Calculated properties

B2 RhZn, element: Zn by PBEsol, harmonic -> lowest Γ-point optical phonon frequency (PBEsol, negative if imaginary) 234 cm^-1, highest Γ-point phonon frequency without LO-TO splitting (PBEsol) 234 cm^-1, min ωph(q) over cell-doubling q (PBEsol, < 0 if imaginary) 60 cm^-1, largest imaginary phonon frequency from PBEsol (shown as negative, 0 if none) 0 cm^-1, maximum phonon frequency (PBEsol) 261 cm^-1, ⟨ωph⟩ from PBEsol 171 cm^-1
AsBaPt (No. 187) by PBEsol, harmonic -> lowest Γ-point optical phonon frequency (PBEsol, negative if imaginary) 72 cm^-1, highest Γ-point phonon frequency without LO-TO splitting (PBEsol) 201 cm^-1, min ωph(q) over cell-doubling q (PBEsol, < 0 if imaginary) 49 cm^-1, largest imaginary phonon frequency from PBEsol (shown as negative, 0 if none) 0 cm^-1, maximum phonon frequency (PBEsol) 213 cm^-1, ⟨ωph⟩ from PBEsol 102 cm^-1
B4LiTa (No. 191) by PBEsol, harmonic -> lowest Γ-point optical phonon frequency (PBEsol, negative if imaginary) 253 cm^-1, highest Γ-point phonon frequency without LO-TO splitting (PBEsol) 900 cm^-1, min ωph(q) over cell-doubling q (PBEsol, < 0 if imaginary) 41 cm^-1, largest imaginary phonon frequency from PBEsol (shown as negative, 0 if none) 0 cm^-1, maximum phonon frequency (PBEsol) 914 cm^-1, ⟨ωph⟩ from PBEsol 509 cm^-1
ScRhTe (F-43m), element: Te by PBEsol, harmonic -> lowest Γ-point optical phonon frequency (PBEsol, negative if imaginary) 176 cm^-1, highest Γ-point phonon frequency without LO-TO splitting (PBEsol) 228 cm^-1, min ωph(q) over cell-doubling q (PBEsol, < 0 if imaginary) 90 cm^-1, largest imaginary phonon frequency from PBEsol (shown as negative, 0 if none) 0 cm^-1, maximum phonon frequency (PBEsol) 261 cm^-1, ⟨ωph⟩ from PBEsol 169 cm^-1
LaPtSi3 (No. 107) by PBEsol, harmonic -> lowest Γ-point optical phonon frequency (PBEsol, negative if imaginary) 105 cm^-1, highest Γ-point phonon frequency without LO-TO splitting (PBEsol) 388 cm^-1, min ωph(q) over cell-doubling q (PBEsol, < 0 if imaginary) 76 cm^-1, largest imaginary phonon frequency from PBEsol (shown as negative, 0 if none) 0 cm^-1, maximum phonon frequency (PBEsol) 409 cm^-1, ⟨ωph⟩ from PBEsol 212 cm^-1
CsLiTe3Th (No. 63), element: Cs by PBEsol, harmonic -> lowest Γ-point optical phonon frequency (PBEsol, negative if imaginary) 29 cm^-1, highest Γ-point phonon frequency without LO-TO splitting (PBEsol) 342 cm^-1, min ωph(q) over cell-doubling q (PBEsol, < 0 if imaginary) 17 cm^-1, largest imaginary phonon frequency from PBEsol (shown as negative, 0 if none) 0 cm^-1, maximum phonon frequency (PBEsol) 345 cm^-1, ⟨ωph⟩ from PBEsol 119 cm^-1
PtSiTh (No. 187), at: A by PBEsol, harmonic -> lowest Γ-point optical phonon frequency (PBEsol, negative if imaginary) 49 cm^-1, highest Γ-point phonon frequency without LO-TO splitting (PBEsol) 317 cm^-1, min ωph(q) over cell-doubling q (PBEsol, < 0 if imaginary) 39 cm^-1, largest imaginary phonon frequency from PBEsol (shown as negative, 0 if none) 0 cm^-1, maximum phonon frequency (PBEsol) 356 cm^-1, ⟨ωph⟩ from PBEsol 146 cm^-1
B3KNa2O6 (No. 15) by PBEsol, harmonic -> lowest Γ-point optical phonon frequency (PBEsol, negative if imaginary) 69 cm^-1, highest Γ-point phonon frequency without LO-TO splitting (PBEsol) 1532 cm^-1, min ωph(q) over cell-doubling q (PBEsol, < 0 if imaginary) -17 cm^-1, maximum phonon frequency (PBEsol) 1538 cm^-1
ErPO4 (erbium(III) phosphate) (No. 141) by PBEsol, harmonic -> lowest Γ-point optical phonon frequency (PBEsol, negative if imaginary) 114 cm^-1, highest Γ-point phonon frequency without LO-TO splitting (PBEsol) 1045 cm^-1, min ωph(q) over cell-doubling q (PBEsol, < 0 if imaginary) 60 cm^-1, largest imaginary phonon frequency from PBEsol (shown as negative, 0 if none) 0 cm^-1, maximum phonon frequency (PBEsol) 1167 cm^-1, ⟨ωph⟩ from PBEsol 469 cm^-1; vs experimental value: highest zone-centre phonon = 1060 cm⁻¹ (single crystal, 295 K, polarised Raman scattering)
Cu2NiMnO6 (R3) by PBEsol, harmonic -> lowest Γ-point optical phonon frequency (PBEsol, negative if imaginary) 186 cm^-1, highest Γ-point phonon frequency without LO-TO splitting (PBEsol) 591 cm^-1, min ωph(q) over cell-doubling q (PBEsol, < 0 if imaginary) 121 cm^-1, largest imaginary phonon frequency from PBEsol (shown as negative, 0 if none) 0 cm^-1, maximum phonon frequency (PBEsol) 592 cm^-1, ⟨ωph⟩ from PBEsol 352 cm^-1
CTi7 (No. 160) by PBEsol, harmonic -> lowest Γ-point optical phonon frequency (PBEsol, negative if imaginary) 60 cm^-1, highest Γ-point phonon frequency without LO-TO splitting (PBEsol) 672 cm^-1, min ωph(q) over cell-doubling q (PBEsol, < 0 if imaginary) 30 cm^-1, largest imaginary phonon frequency from PBEsol (shown as negative, 0 if none) 0 cm^-1, maximum phonon frequency (PBEsol) 710 cm^-1, ⟨ωph⟩ from PBEsol 260 cm^-1
theta-tantalum(III) nitride by PBEsol, harmonic -> lowest Γ-point optical phonon frequency (PBEsol, negative if imaginary) 532 cm^-1, highest Γ-point phonon frequency without LO-TO splitting (PBEsol) 555 cm^-1, min ωph(q) over cell-doubling q (PBEsol, < 0 if imaginary) 153 cm^-1, largest imaginary phonon frequency from PBEsol (shown as negative, 0 if none) 0 cm^-1, maximum phonon frequency (PBEsol) 632 cm^-1, ⟨ωph⟩ from PBEsol 381 cm^-1